{"compound": "GePaPt3", "space_group": "No. 129", "method": "DFT (r2SCAN)", "remark": "the magnetic order is undecided", "net moment [μB/atom]": 0.1}
{"compound": "BrNSr2", "space_group": "No. 166", "method": "DFT (r2SCAN)", "density [g/cm³]": 4.56, "energy above competing phases [meV/atom]": -109, "cohesive energy [eV/atom]": 3.95}
{"compound": "I4Na3Tl", "space_group": "No. 63", "method": "r2SCAN+rVV10", "volume [Å³/atom]": 35}
{"compound": "Cl6K2Pb", "space_group": "No. 225", "method": "r2SCAN+rVV10", "energy of formation [eV/atom]": -1.6}
{"compound": "tantalum-doped WS2 with a dopant concentration of 10^20.4 cm⁻³, annealed at 425 °C after growth at 600 °C, an anion share of 0.6 and a hydrogen partial pressure of 10^−3.5 bar", "method": "Our DFT code (r2SCAN)", "remark": "hydrogen from H2 or its compound with the anion, whichever gives it the lower chemical potential", "log10 of the holes per cm³": 20.40, "acceptor level [eV]": 0.110, "log10 of the solubility per cm³": 20.43, "supersaturation [eV]": -0.0164}
{"compound": "AlSb with an AlAs content of 7% and zinc doping of 10^19.7 cm⁻³, for a growth temperature of 900 °C and an anion share of 0.7", "method": "VASP (PBEsol with hybrid band edges)", "log10 of the holes per cm³": 19.68, "acceptor level [eV]": 0.0378, "supersaturation [eV]": -0.151}
{"compound": "AsCa4Cl5", "space_group": "No. 65", "method": "r2SCAN+rVV10", "net moment [μB/atom]": 0.0}
{"compound": "Br6CsCuPt", "space_group": "No. 1", "method": "the learned potential PET-MAD, at its own relaxed structure and not DFT's", "volume, as a learned potential alone relaxes it [Å³ per atom]": 31.68, "formation energy, as a learned potential alone relaxes it [eV per atom]": -0.767, "energy above rivals, as a learned potential alone relaxes it [meV per atom]": 46}
{"compound": "InIrLa", "space_group": "No. 189", "method": "DFT (r2SCAN)", "energy of formation [eV/atom]": -0.8}
{"compound": "CsRh2Pb2", "space_group": "I4/mmm", "method": "DFT (PBE)", "energy of formation [eV/atom]": 0.0}
{"compound": "K2O9Si4", "space_group": "No. 5", "method": "hybrid DFT (HSE06)", "calculated least direct gap [eV]": 6.49}
{"compound": "BiF8Tl", "space_group": "No. 65", "method": "DFT (r2SCAN)", "remark": "or more", "hole mass in the heaviest direction [mₑ]": 50}
{"compound": "Ca2O8SrV2", "space_group": "No. 148", "method": "hybrid DFT (HSE06)", "calculated least direct gap [eV]": 5.39}
{"compound": "Fe2P-type Mn2P", "space_group": "No. 189", "method": "DFT (r2SCAN)", "largest atomic moment [μB]": 3.47, "magnetisation [T]": 1.29, "size of the spin polarisation at Fermi level [%]": 33, "lead of parallel spins over the best other order [meV per magnetic atom]": -26, "observed": "ordered moment 0.84 μB (for Mn, the largest, on two thirds of the pyramidal Mn, by neutron diffraction, on a polycrystal)"}
{"compound": "Br2Se2Ta", "space_group": "No. 2", "method": "hybrid DFT (HSE06)", "calculated least direct gap [eV]": 1.77}
{"compound": "AcFO", "space_group": "No. 216", "method": "DFT (r2SCAN)", "net moment [μB/atom]": 0.0}